{"formula": "Cr3MoO12", "sg": "Pmm2", "xc": "DFT (PBEsol)", "E_f [eV per atom]": -1.61}
{"formula": "MnP-type PdGe", "xc": "DFT (PBEsol)", "electronic density of states near the Fermi level (within about 0.2 eV) [states/eV per atom]": 0.290}
{"formula": "PbHfO3", "sg": "Pbam", "xc": "DFT (PBE)", "cell length a [Å]": 5.898, "unit cell dimension b [Å]": 11.78, "c-axis lattice parameter [Å]": 8.239, "ρ_calc [g/cm³]": 10.07, "average nearest-neighbour interatomic distance [Å]": 2.165, "minimum distance from Hf to its nearest neighbors [Å]": 2.047, "experiment": "a = 5.84, b = 11.7, c = 8.19 Å (single crystal, 295 K, single-crystal X-ray diffraction, on the paper's own axes)"}
{"formula": "NaCl-type SrSe", "xc": "SevenNet-l3i5+D3(BJ) (machine-learned potential)", "E_f [eV per atom]": -2.12, "experiment": "formation enthalpy -1.999 eV/atom (298 K)"}
{"formula": "ordered Cd0.4Zn0.6S0.6Te0.4", "sg": "R3m", "case": "-1% biaxial strain in the (11-20) plane", "xc": "CHGNet 0.3.0+D3(BJ) (machine-learned potential)", "strain energy per atom [meV/atom]": 0.626, "mean in-plane stress (negative in compression) [GPa]": -0.464}
{"formula": "AlNO4", "sg": "P3221", "xc": "DFT (PBEsol)", "aggregate shear-wave velocity V_S [km/s]": 3.517, "θ_D from the mean sound velocity [K]": 545.8}
{"formula": "LiAlTi2O6", "sg": "Pmm2", "xc": "HSE06 hybrid DFT", "calculated minimum direct energy gap [eV]": 4.656}
{"formula": "Ta2TiCo9", "sg": "P-3m1", "xc": "DFT (PBE)", "calculated bandgap [eV]": 0.00}